Calculated properties

At the revTPSS level, rhombohedral antimony triiodide (remark: it relaxed far from the starting structure) shows an E_f of -0.35 eV/atom. Measurements on it find a formation enthalpy of -100.4 kJ/mol (298 K).